GaAl3O6 (R3), -0.75% biaxial strain in the (11-20) plane
functional: PET-MAD-S 1.6 (machine-learned potential)
average volume per atom: 8.7 Å³ per atom

ReNbS4, 2D slab
functional: r²SCAN
electron affinity: 4.45 eV

Nb2Se5 (Cmmm, no. 65)
functional: GGA-PBE
minimum optical phonon frequency ω_min at the Γ point (imaginary modes negative): -64.15 1/cm

MnCoAs2 (Pmn21, no. 31), P = 12 GPa
functional: GGA-PBE
average volume per atom: 12.9 Å³ per atom

SnIn5 (R32, no. 155)
functional: MACE-MPA-0 (machine-learned potential)
E_form: 0.01 eV atom⁻¹

NbVO4 (P-4m2, no. 115), P = 6 GPa
functional: SevenNet-l3i5 (machine-learned potential)
average volume per atom: 10.1 Å³ per atom

RuTiO3 (R3c, no. 161)
functional: PET-MAD-S 1.6 (machine-learned potential)
remark: doubtful: it relaxed to a cell whose proportions differ from the given one's by over 8%
average volume per atom: 10.3 Å³ per atom

B2 NiAl (Pm-3m)
functional: CHGNet 0.3.0 (machine-learned potential)
incompressibility: 159 GPa
experiment: bulk modulus 158 GPa

CSi7 (Pm, no. 6)
functional: TPSS
density of states within about 0.2 eV of the Fermi energy: 0.059 states/eV per atom

trigonal Te, (0001) in-plane biaxial strain of +0.8%
functional: r2SCAN+D3(BJ)
strain energy Es: 0.289 meV/atom
average in-plane stress (σxx + σyy)/2 (tensile > 0): 0.194 GPa

Sm2S3 (Pnma, no. 62)
functional: PET-OMat-S (machine-learned potential)
E_form: -2.09 eV atom⁻¹
experiment: Sm2S3 (phase not stated): formation enthalpy -1058 kJ/mol (298.15 K)

HfGeO4 (P-4m2, no. 115), with the lattice vectors of HfVO4
functional: revTPSS
calculated energy gap: 1.08 eV